rhombohedral CsRbS [R-3m, No. 166] / HSE06 / calculated band gap: 2.9 eV
tetragonal Zn₄SSe₃ [I-42m, No. 121] / r2SCAN / calculated band gap: 2.0 eV
LaNiO3 [R-3c] / HSE06 / calculated band gap: 0.0 eV [experiment: band gap = 0 eV (a metal, no gap)]
rhombohedral SrCu₄As₂ [R-3m, No. 166] / r²SCAN+SOC / calculated band gap: 0.0 eV
Sn3Si2Ge [Imm2], -1.5% biaxial strain in the (001) plane, other dimensions held / PBE0-1/3 (remark: doubtful: the step to a band edge, which was taken from another method's bands, may not hold here) / calculated band gap: 1.9 eV
monoclinic BaSrTiS₄ [P2₁/m, No. 11] / DD-RSH-CAM / calculated band gap: 3.9 eV
LiCd2AlSe4 [I-42m] / MN15 / calculated band gap: 3.8 eV
monoclinic Li₃H₃N₂ [Pm, No. 6] / HSE06 / calculated band gap: 3.3 eV
Ca2NiAuIn4 [Amm2] / HSE03 / calculated band gap: 0.0 eV
monoclinic Zr₂Co₂FeNi [C2/m, No. 12], fixed Zr₂Co₂NiPd cell / HSE06 / calculated band gap: 0.0 eV
SrSnO3 [R-3] / HISS / calculated band gap: 5.4 eV [experiment: SrSnO3 (perovskite, Pnma): optical gap = 4.06 eV]
orthorhombic Y₂Sc₂AlN₅ [Immm, No. 71] / RS-DDH / calculated band gap: 1.2 eV
triclinic OsSi₄Sb₄ [P1, No. 1] / PBE0+SOC / calculated band gap: 2.0 eV
monoclinic AgMnO₂ [C2/m, No. 12] / PBEsol+DMFT (remark: not the ground state) / calculated band gap: 1.7 eV [experiment: band gap = 1.43 eV (powder, indirect optical transition)]
Mg5SSe4 [I4/mmm], +1.5% biaxial strain in the (001) plane, other dimensions held / GW (G0W0 from r²SCAN) / calculated band gap: 3.2 eV
monoclinic SrCa₄O₅ [C2/m, No. 12], (001) in-plane biaxial strain of +1.6% / r2SCAN / calculated band gap: 4.0 eV